Simulation summary

With r2SCAN meta-GGA, we obtain for tetragonal PdCoB₂ (I-4m2, No. 119) a DOS within ~0.2 eV of EF of 0.281 states/eV per atom. With DFT (PBE), we obtain for SnCd2Zn3O6 (P3m1) a DOS within ~0.4 eV of EF of 0.076 states/eV per atom. Calculations on Li2BiNbO6 (R-3) with r2SCAN meta-GGA (remark: doubtful: it includes the strain energy of another functional's geometry) yield a formation energy of -2.01 eV/atom. Calculations on α-Cs₃Sb₂Cl₉ (P321, No. 150) (at 2 GPa) with revPBE+D3(BJ) yield a computed minimum direct band gap of 2.063 eV. Measurements on Cs3Sb2Cl9 (orthorhombic beta phase, Pnma) at ambient pressure find an optical gap of 2.98 eV (UV-vis diffuse reflectance). With RPBE, we obtain for rhombohedral ordered ZnS₀.₅Te₀.₅ (R3m, No. 160) an atomic volume of 26.3 Å³ per atom. With PET-OMat-S (machine-learned potential), we obtain for tetragonal ThSb₂ (P4/nmm, No. 129) an incompressibility of 72 GPa. With DFT (PBE), we obtain for hexagonal WAsI (P-6m2, No. 187) a DOS within ~0.2 eV of EF of 0.857 states/eV per atom. With PET-MAD-S 1.6 (machine-learned potential), we obtain for triclinic HfMoPt₈ (P-1, No. 2) a lowest optical-branch frequency at the BZ center (negative for an imaginary mode) of 66.26 cm^-1. With SevenNet-0 (machine-learned potential), we obtain for hexagonal HfSe (P-6m2, No. 187) (remark: without LO-TO splitting) a highest phonon wavenumber at q = 0 (without LO–TO splitting) of 192 cm^-1. Calculations on HfZrN2 (Fdd2) with DFT (PBE) (remark: doubtful: it includes the strain energy of another functional's geometry) yield a configurational energy (P-6m2 ordering taken as zero) of 0.745 meV/atom. With DFT (PBEsol), we obtain for alpha-Si₃N₄ (P31c, No. 159) (+3% biaxial strain in the (11-20) plane) a hole eff. mass (directional harmonic avg.) of 1.519 m0, a ΔE vs. the undeformed cell of 26.12 meV/atom and a direction-averaged in-plane stress σip (positive for tension) of 12.99 GPa. Calculations on rock-salt NbC (Fm-3m) with DFT (PBE) yield a formation energy of -0.59 eV/atom. As measured, NbC (Fm-3m) has a formation enthalpy of -140.6 kJ/mol (fcc, 298 K). Calculations on cubic K₂AgInBr₆ (Fm-3m, No. 225) with DFT (PBEsol) yield an atomic volume of 31.7 Å³ per atom. Calculations on hcp Ir (P6₃/mmc, No. 194) (-3% biaxial strain in the (0001) plane) with TPSS yield a lowest optical-branch frequency at the BZ center (negative for an imaginary mode) of 117.8 cm^-1. Calculations on hexagonal CaZrAg₂Pb₂ (P-62m, No. 189) with DFT (PBE) (remark: doubtful) yield a single-crystal elastic constant C44 of 33.69 GPa, a Voigt-Reuss-Hill Poisson ratio ν_VRH of 0.303, a vL (polycrystal) of 3.376 km/s, a speed of sound (shear waves, polycrystal) of 1.795 km/s and a ΘD (elastic) of 206.0 K. With DFT (PBEsol), we obtain for tetragonal ordered Zr₀.₅Ti₀.₅N (P4/mmm, No. 123) (+0.75% biaxial strain in the (100) plane) a c-axis length of 4.427 angstrom, a density ρ of 6.424 g/cm3, an average nearest-neighbor distance of 2.209 angstrom, a shortest Zr–neighbor distance in the first coordination shell of 2.209 angstrom, a largest Zr–ligand distance in the first coordination shell of 2.213 angstrom and a strain component in the direction normal to (100) of -0.479 %.